{"compound": "GePrTi", "space_group": "P4/nmm, No. 129", "method": "PBEsol", "average volume per atom [Å³ per atom]": 20.9, "observed": "volume 22.24 Å³/atom (diffraction)"}
{"compound": "D024 TiPd3", "space_group": "P63/mmc", "system": "Au substituting for Pd (site 1 of 2), 1 in 36", "method": "HSE06", "near-Fermi-level density of states (DOS, window half-width ≈ 0.4 eV) [states/eV per atom]": 0.310}
{"compound": "AgAl3CuPt", "space_group": "Pmm2, No. 25", "system": "neutral Pt-on-Ag antisite defect, 24-atom host supercell, chemical potentials taken from the elemental phases", "method": "PET-OMAD-S (machine-learned potential)", "E_form [eV]": -0.86}
{"compound": "(001) MgO8Ti4 surface", "space_group": "F-43m, No. 216", "system": "slab thickness = 8.4 Å", "method": "r2SCAN", "near-Fermi-level density of states (DOS, window half-width ≈ 0.2 eV) [states/eV per atom]": 0.454}